First-principles data

* CsTlF2 (R-3m): hybrid DFT (HSE06) atomic volume 25.2 Å^3/atom
* CsAgPdTe2 (P2/m): DFT (r2SCAN) magnetization M 0.00 μ_B/atom
* Hf2Te3 (R-3): r2SCAN+rVV10 atomic volume 27.6 Å^3/atom
* trigonal La₂GeCl₂ (P3̄m1): DFT (PBE) formation energy -1.74 eV/atom
* monoclinic holmium chromium nitride HoCrN₃ (C2/c): DFT (PBE) mass per unit volume 6.47 g/cm^3, E_hull (compound itself excluded from the hull) 55 meV atom⁻¹
* trigonal barium magnesium fluoride Ba₂MgF₆ (P3̄m1): r2SCAN0 atomic volume 14.1 Å^3/atom
* cubic LiZrCoSn intermetallic (F4̄3m): DFT (PBE) magnetization M 0.00 μ_B/atom
* CoV2O6 (P42/mnm): DFT (r2SCAN) atomic volume 9.3 Å^3/atom; vs experiment: CoV2O6 (C2): volume 11.12 Å³/atom (diffraction)
* Mg5SeS4 (R-3m): r2SCANh formation energy -1.66 eV/atom
* orthorhombic scandium magnesium nickel silicide Sc₃Mg₂NiSi₃ (Amm2): DFT (r2SCAN) atomic volume 17.3 Å^3/atom
* monoclinic manganese boride Mn₃B₁₀ (C2/m), no spin: DFT (r2SCAN) mass per unit volume 4.78 g/cm^3, cohesive energy 5.73 eV/atom, Fermi-level density of states 0.236 per eV per atom
* orthorhombic SbO₂ (Pmmn): DFT (PBE) magnetization M 0.00 μ_B/atom